{"formula": "YScBN3", "sg": "C2/m", "xc": "optB88-vdW", "remark": "doubtful: it includes the strain energy of another functional's geometry", "formation enthalpy [eV per atom]": -1.6}
{"formula": "AlCoTi", "sg": "F4̄3m", "xc": "DFT (r2SCAN)", "density of electronic states g(E) within roughly 0.2 eV on either side of the Fermi level [states/eV per atom]": 1.049, "mean carrier speed at the Fermi energy [10⁵ m/s]": 3.442}
{"formula": "ordered In₀.₅Ga₀.₅Se", "case": "2D slab, isotropic in-plane strain of -1.5%", "xc": "DFT-PBE", "remark": "doubtful", "electron affinity (EA) [eV]": 4.4}
{"formula": "BInNP", "sg": "Pmm2", "xc": "rev-vdW-DF2", "formation enthalpy [eV per atom]": 0.6}
{"formula": "zinc-blende CdTe", "sg": "F-43m", "case": "+1.2% uniaxial strain along [001]", "xc": "Stillinger-Weber (force field)", "remark": "without LO-TO splitting", "highest-frequency Γ mode without LO–TO splitting [cm-1]": 169, "lab value": "unstrained CdTe (F-43m): highest zone-centre phonon = 141 cm⁻¹ (Raman scattering)"}
{"formula": "Pb₂Pt", "sg": "I4/mmm", "xc": "PBE+D3(BJ)", "B0 [GPa]": 57}
{"formula": "Co₃Cu₅Ru₂", "sg": "P6̄m2", "xc": "PET-OMat-S (machine-learned potential)", "B0 [GPa]": 164}
{"formula": "Na8InHg3Pb4", "sg": "P-6m2", "case": "+1.5% biaxial strain in the (0001) plane", "xc": "DFT-PBE", "lattice constant a [Å]": 5.333, "unit-cell parameter c [Å]": 20.30, "crystallographic density Dx [g/cm³]": 5.745, "mean NN distance [Å]": 3.228, "min. Hg–1NN distance [Å]": 3.079, "distance from mercury to the furthest atom in its first coordination sphere [Å]": 3.723}